Computed values

Within vdW-DF2, OsSe2 (osmium diselenide) (#205) is found to have a volume of 20.1 Å³ per atom. Measurements on it find a volume of 17.52 Å³/atom (diffraction).